* Ga₃PAs₂ in I-4m2, lattice fixed to that of Al₃PAs₂: PBEsol (remark: doubtful) average high-frequency dielectric constant 13.67, long-wavelength index of refraction (isotropic average) 3.697
* GeSi3O8 in Immm, +1.5% biaxial strain in the (010) plane: PBEsol direction-averaged hole mass mh (harmonic mean) 1.252 m0, total energy per atom referenced to zero strain 8.284 meV/atom, average in-plane stress (σxx + σyy)/2 (tensile > 0) 10.45 GPa
* Ti₂CN in R-3m, lattice fixed to that of Hf₂CN: PBE ρλ figure of merit for basal-plane transport 9.489 10⁻¹⁶ Ω m², ρ × λ parallel to the c axis 10.74 10⁻¹⁶ Ω m²
* strontium in Im-3m: PBEsol bulk modulus B 13 GPa [measured: Sr (Fm-3m): bulk modulus 11.6 GPa (298 K, isothermal)]
* Si₃C in R3m, -3% strain along [0001], no Poisson relaxation: Tersoff (force field) total energy per atom referenced to zero strain 13.74 meV/atom, uniaxial stress (tension positive) -10.36 GPa
* Mg₂In₂O₅ in C2/m: r²SCAN conduction-band effective mass 0.28 m0
* Cu3Au-type VPt₃: LDA elastic-constant Debye temperature TD 364.7 K
* Al₂PBi in R3m: LDA (remark: doubtful) theoretical bandgap 0.0 eV
* alpha-germanium(IV) nitride: PET-OMat-S+D3(BJ) (machine-learned potential) V/N 13 Å^3/atom
* CsCl-type HfPt: RPBE V/N 19 Å^3/atom [measured: volume 16.85 Å³/atom (diffraction)]
* AuScSe2 in P3m1, -1.2% biaxial strain in the (11-20) plane: PET-OMAD-S (machine-learned potential) total energy per atom referenced to zero strain 0.720 meV/atom, average in-plane stress (σxx + σyy)/2 (tensile > 0) -0.385 GPa
* ordered In₁.₅Ga₀.₅O₃ in R3, -0.8% (0001) biaxial strain: HSE06 theoretical Eg (direct) 3.174 eV
* wurtzite CdS in P63mc: PBE+D3(BJ) V/N 25 Å^3/atom [measured: volume 25.12 Å³/atom (diffraction)]
* ordered InAs₀.₅Sb₀.₅ in P3m1, +3% (0001) biaxial strain: PBE (remark: without LO-TO splitting) ω_max(Γ) 183 1/cm
* Sn₂SiGe₃ in P3m1: LDA V/N 26 Å^3/atom
* Mg₂ZnO₃ in P-3m1, +1% (0001) biaxial strain: BLYP total energy per atom referenced to zero strain 1.603 meV/atom, average in-plane stress (σxx + σyy)/2 (tensile > 0) 2.137 GPa